Simulation summary

NiSe₂ (nickel diselenide) (I4₁/amd, No. 141) was studied in GGA-PBEsol, where its atomic volume equals 19 Å^3/atom. Measurements on NiSe2 (Pa-3) find a volume of 17.67 Å³/atom (diffraction).
Within r²SCAN+rVV10, an ultrathin sheet of NbW₂S₃Te₃ (Cm, No. 8) (2-layer-thick film) is found to have a cleaving energy of 0.4 J/m^2.